Y2Ni4Ga3 (space group Cmce) | r2SCAN meta-GGA | average volume per atom 15.5 Å3/atom
CdRhO3 (space group No. 148) | r2SCAN meta-GGA | ΔEf -1.00 eV/atom
Ni2GaAl (space group Fm-3m) | r2SCAN meta-GGA | D_calc 7.54 g cm⁻³ | energy relative to competing phases 21 meV atom⁻¹ | crystal binding energy relative to isolated atoms 4.44 eV/atom | D(EF) 0.41 per eV per atom
mullite-type Bi2Al4O9(010) surface | r2SCAN meta-GGA | VBM depth below vacuum 5.88 eV
karrooite (MgTi2O5) (space group Cmcm) | HSE06 hybrid DFT | ΔEf -3.15 eV/atom [measured: formation enthalpy -2508 kJ/mol (powder, 298 K, quoted from thermochemical tables)]
Ag11Cd6HfSn5MoTe12Se12 (space group P1) | r2SCAN+rVV10 | shear elastic modulus 9 GPa | Young's modulus 24 GPa
Sb2O3(SO4)2 (space group No. 155) | r2SCAN+rVV10 | average volume per atom 12.2 Å3/atom
BaAu3Ga4(111) surface (space group No. 123) | r2SCAN meta-GGA | WF 3.79 eV
GdAg15Al7[BO3(OH)](BO4)7 (space group No. 1) | HSEsol | ΔEf -1.83 eV/atom
CsLaIr4Ge4 (space group No. 129) | DFT (PBEsol) | ΔEf -0.52 eV/atom
Ba35ZnO36 (space group P3m1) | r2SCAN0 | total (electronic + ionic) dielectric constant 19.2
Sr4Cd2As2Se3 (space group No. 194) | r2SCAN+rVV10 | net magnetic moment μ 0.00 μ_B/atom